Calculated properties

Rb₂SnCl₄I₂ (space group I4/mmm, tetragonal) was studied in DFT-r2SCAN, where its reflectance at 589 nm equals 11.30 %, its refractive index at 589 nm equals 2.012, its extinction coefficient at 589 nm equals 0.033, its refractive index at 193 nm equals 2.297 and its extinction coefficient at 193 nm equals 1.137.
In experiments on PbTiO3 (P4mm), the refractive index is 2.668 (ceramic, at 633 nm, 300 K, ellipsometry). cubic lead titanium oxide (space group Pm3̄m, cubic) was studied in G0W0+BSE, where its reflectance at 589 nm equals 22.65 % and its refractive index at 589 nm equals 2.816.
Within DFT-r2SCAN, Cd2Hg2Se3Te (space group P3m1) is found to have a reflectance at 589 nm of 25.73 %, a refractive index at 589 nm of 2.942, an extinction coefficient at 589 nm of 0.553, a refractive index at 193 nm of 1.937 and an extinction coefficient at 193 nm of 1.999.
Within DFT-r2SCAN, AgSc₂CSn (space group P4/mmm, tetragonal) is found to have a reflectance at 589 nm of 43.39 %, a refractive index at 589 nm of 2.991, an extinction coefficient at 589 nm of 2.282, a refractive index at 193 nm of 1.405 and an extinction coefficient at 193 nm of 1.773.
Na2Zn2GeSn (space group P-6m2) was studied in DFT-PBEsol, where its reflectance at 589 nm equals 48.27 %, its refractive index at 589 nm equals 3.824, its extinction coefficient at 589 nm equals 2.509, its refractive index at 193 nm equals 0.502 and its extinction coefficient at 193 nm equals 1.841.
V₃Ta₅ (space group P4/mmm, tetragonal) was studied in r2SCAN-L, where its reflectance at 589 nm equals 46.08 %, its refractive index at 589 nm equals 3.160, its extinction coefficient at 589 nm equals 2.477, its refractive index at 193 nm equals 1.209 and its extinction coefficient at 193 nm equals 2.781.
Within DFT-PBEsol, SbTeSe₃ (space group P2₁/m, monoclinic) (at 4.5 GPa) is found to have a reflectance at 589 nm of 62.44 %, a refractive index at 589 nm of 4.407, an extinction coefficient at 589 nm of 4.207, a refractive index at 193 nm of 1.132 and an extinction coefficient at 193 nm of 1.826.
Within DFT-PBEsol, Co₅Cu₄ (space group I4/mmm, tetragonal) is found to have a reflectance at 589 nm of 68.53 %, a refractive index at 589 nm of 2.235, an extinction coefficient at 589 nm of 4.236, a refractive index at 193 nm of 1.139 and an extinction coefficient at 193 nm of 1.885.